Crystal; Symmetry; Case; observed; Functional; Remark; Result
zirconium niobium silicide ZrNbSi2; Pmc21; -; -; WC; -; density of states within about 0.2 eV of the Fermi level 0.464 states/eV per atom
B2 cobalt aluminide; -; -; formation enthalpy = -26.4 kcal/mol, or -0.572 eV/atom (CsCl type); r²SCAN; doubtful: it includes the strain energy of another functional's geometry; formation energy -0.54 eV per atom
ZrSiC2; P63mc; +2.4% biaxial strain in the (0001) plane, other dimensions held; -; PET-OMAD-S+D3(BJ) (machine-learned potential); -; "energy relative to the unstrained cell 17.03 meV/atom; mean in-plane stress, positive in tension 8.248 GPa"
In3P2Sb; I-4m2; -; -; LDA; -; bulk modulus 59 GPa
TiSn3S3Se5; P3m1; -0.5% biaxial strain in the (0001) plane; -; PBE+D3(BJ); -; volume 23.2 Å³ per atom
zinc-blende GaAs; F-43m; -3% biaxial strain in the (001) plane, other dimensions held; unstrained GaAs (F-43m): highest zone-centre phonon = 269 cm⁻¹ (far-infrared ellipsometry); bond-order (force field); without LO-TO splitting; highest zone-center phonon frequency 328 cm⁻¹
titanium tungsten oxide TiWO5; Pmn21; +2.4% biaxial strain in the (001) plane, other dimensions held; -; PBE; -; calculated smallest direct gap 2.068 eV
ordered Cd0.25Mg0.75S0.75Te0.25; P3m1; +2% biaxial strain in the (0001) plane, other dimensions held; -; r²SCAN; -; "hole mass (harmonic mean over directions) 0.519 m_e; energy relative to the unstrained cell 7.049 meV/atom; mean in-plane stress, positive in tension 2.221 GPa"
lead zinc sulfide PbZnS2; P3m1; -; -; HSE06@PBE; -; calculated smallest direct gap 2.215 eV
ε-indium monoselenide; P-6m2; -; band gap = 1.31 eV (4 K, near-band-edge photoluminescence peak); PBE+D3(BJ); -; calculated smallest direct gap 0.292 eV
spinel cadmium thioaluminate; -; -; -; PBEsol; -; lowest optical phonon at the zone centre (negative if imaginary) 96.40 cm⁻¹
barium manganese vanadium oxide BaMn3V4O12; P1; -; -; r²SCAN; -; largest spin moment on one atom 4.400 μB